La2SiO5 (lanthanum oxyorthosilicate) in C2/c, -3% biaxial strain in the (001) plane | HSE06 | calculated band gap: 5.6 eV [expt.: La2SiO5 (P21/c): optical gap = 4.94 eV (undoped, indirect Tauc plot, diffuse reflectance)]
GeSiC2 in R3m, at 4.5 GPa | r²SCAN | calculated band gap: 0.0 eV
Y2O2Te (yttrium oxytelluride) in I4/mmm, +2% biaxial strain in the (110) plane | DD-PBE0 | calculated band gap: 1.8 eV
CdSbSe2Cl in C2/m | HSE06 | calculated band gap: 1.9 eV
bcc ruthenium | r²SCAN | calculated band gap: 0.0 eV [expt.: Ru (P63/mmc): band gap = 0 eV (a metal, no gap)]
SO2Cl2 (sulfuryl chloride) in Fdd2 | r2SCAN0 | calculated band gap: 6.7 eV
Lu3Cu3SeS5 in P31m | GGA-PBEsol | calculated band gap: 1.2 eV
Sc4CoCu3 in P4/mmm, -3.6% biaxial strain in the (001) plane, other dimensions held | HSE06 | calculated band gap: 0.0 eV